Computed values

At the r2SCAN meta-GGA level, Li2TiTeO6 (R3) shows an orientationally averaged electronic relative permittivity ε_r,∞ of 3.934, a directionally averaged long-wavelength refractive index of 1.983 and an optical birefringence (extraordinary minus ordinary) of -0.348.
At the r2SCAN meta-GGA level, AgAuCuSbTe4 (P222) (remark: without LO-TO splitting) shows a highest optical phonon frequency at Γ of 151 cm⁻¹.
At the r2SCAN+D3(BJ) level, Li2ZrCl6 (R-3) (remark: doubtful) shows a m_e* of 3.25 m₀.
According to rev-vdW-DF2, InGeTe2 (R-3m) has an average DOS within approximately ±0.2 eV of the Fermi level of 0.459 states/eV per atom and a Fermi-surface average of v_F of 6.918 10⁵ m/s.
According to OFR2, WC-type ZrTe (+0.75% uniaxial strain along [11-20]) has a V/N of 23.7 Å3/atom. As measured, unstrained ZrTe (P-6m2) has a volume of 23.63 Å³/atom (diffraction).
At the r2SCAN+SOC level, VHfMoC3 (P-3m1) shows a theoretical band gap E_g of 0.00 eV.
According to DFT-LDA, ScAsO3 (R3m) (on the lattice of YAsO3) has a theoretical minimum direct energy gap of 3.810 eV.
At the DFT (PBEsol) level, SrCuSi (P63/mmc) shows a basal-plane ρ_e-ph at 300 K of 15.58 micro-ohm cm, a c-axis resistivity due to electron-phonon scattering at 300 K of 348.4 micro-ohm cm, an electron-phonon coupling constant λ of 0.390 and an electronic mean free path at T = 300 K of 6.558 nm.
According to r2SCAN meta-GGA, Hf2CrN3 (Immm) (+1.5% biaxial strain in the (001) plane, other dimensions held) has an average DOS within approximately ±0.2 eV of the Fermi level of 0.253 states/eV per atom, a spin polarization near the Fermi level of -5.17 %, a maximum atom-resolved spin moment of 2.780 μ_B and a mean in-plane normal stress in the tension-positive convention of 8.295 GPa.
At the r2SCAN meta-GGA level, BaIrSnO6 (P312) (on the lattice of BaIrGeO6) shows an average nearest-neighbor distance ⟨d_NN⟩ of 2.002 Å and an average Sn-site bond length (6 nearest neighbors) of 2.028 Å.
At the vdW-DF2 level, Ga2TeSe (P-6m2) (-1.2% uniaxial strain along [11-20]) shows an E_strain of 0.814 meV/atom and a σ (uniaxial, tension positive) of -0.695 GPa.
At the rev-vdW-DF2 level, rhombohedral BN (+0.75% biaxial strain in the (0001) plane) shows an E_strain of 3.242 meV/atom and a mean in-plane normal stress in the tension-positive convention of 7.825 GPa.